AuFPbTe (P4/nmm, No. 129) by BEEF-vdW -> Voigt–Reuss–Hill shear modulus 16.81 GPa, E_Hill 45.28 GPa, c11 81.49 GPa, c12 36.46 GPa, c13 39.54 GPa
Be₄CdS₃Te₂ (Imm2, No. 44), +1.12% shear strain between [001] and [100] by LAK -> orientationally averaged effective hole mass (harmonic average) 0.453 m0
BiNbO4 (C2/c), -1.5% biaxial strain in the (010) plane by HSE06 -> cell volume per atom 13 Å3/atom; vs experiment: unstrained BiNbO4 (P-1): volume 13.55 Å³/atom (diffraction)
AlCs₂H₅ (P4/mmm, No. 123) by PBEsol -> conduction-band effective mass 0.51 m0
CdF₆V (Fm3̄m, No. 225), spins ferromagnetic by LDA+U -> maximum spin magnetic moment on a single atom 1.067 μ_B
SnSr₃Te₄ (Pmm2, No. 25) by HSE06 -> unit-cell parameter a 4.665 Å, cell parameter along the b axis 13.30 Å, cell length c 4.723 Å, volumetric mass density 5.056 g cm⁻³, mean NN distance 3.240 Å, minimum first-shell distance around Sn 3.071 Å
CdMgTe₂ (P4/mmm, No. 123) by PBEsol -> cell volume per atom 27 Å3/atom
TaCu (Pm-3m) by RPA@PBEsol (remark: doubtful: it includes the strain energy of another functional's geometry) -> formation energy 0.2 eV per atom
AlO₆Pb₂Ta (P4/mmm, No. 123), P4/mmm order with 67% unlike pairs by TASK -> theoretical Eg 3.3 eV
CuHg₇ (Cmmm, No. 65) by HISS -> cell volume per atom 22 Å3/atom
Ga3AlAs3Sb (R3m), -1.2% biaxial strain in the (0001) plane by PBEsol -> strain energy 3.407 meV per atom, mean in-plane stress (negative in compression) -1.814 GPa
In₂ScSe₄ (Imma, No. 74) by PBEsol -> cell volume per atom 26 Å3/atom
VRuCoSi3 (Pmm2) by PBEsol -> cell volume per atom 14 Å3/atom
C₄CdCoN₄Se₄ (I4̄, No. 82) by LDA -> maximum spin magnetic moment on a single atom 2.417 μ_B
Al₂Cd₄Sr₃ (C2/m, No. 12), on the lattice of Sr3Al2Sn4 by PBEsol -> compression modulus 33 GPa
Bi₅S₄SbTe₅ (P3m1, No. 156) by PET-OMat-S+D3(BJ) (machine-learned potential) -> formation energy -0.3 eV per atom
AgCo (P2₁/m, No. 11) by optB88-vdW (remark: doubtful: it includes the strain energy of another functional's geometry) -> formation energy 0.4 eV per atom
SSe₂ (C2, No. 5) by GLLB-SC -> conduction-band effective mass 0.36 m0
C₆Ta₃Ti₂W (P3̄m1, No. 164) by HSE06 (remark: without LO-TO splitting) -> highest optical phonon frequency at Γ 724 cm⁻¹
Co₂Cu₂Pd (C2/m, No. 12), spins up-up-down by PBEsol (remark: doubtful) -> total energy relative to the calculation initialised with parallel magnetic moments 139.8 meV per Co atom
Li₂S₄SiZn (I4̄, No. 82) by mTASK -> theoretical Eg 5.3 eV; vs experiment: Li2S4SiZn (orthorhombic): band gap 3.9 eV
Ag₂CuNiSn₄ (C2/m, No. 12) by HISS -> density of states within about 0.2 eV of the Fermi energy 0.273 states/eV per atom
CaCl₆Ni (R3̄, No. 148) by PBEsol -> formation energy -1.1 eV per atom
Bi₃SbTe₃ (P2₁/m, No. 11) by HSE06 -> theoretical minimum direct band gap 0.884 eV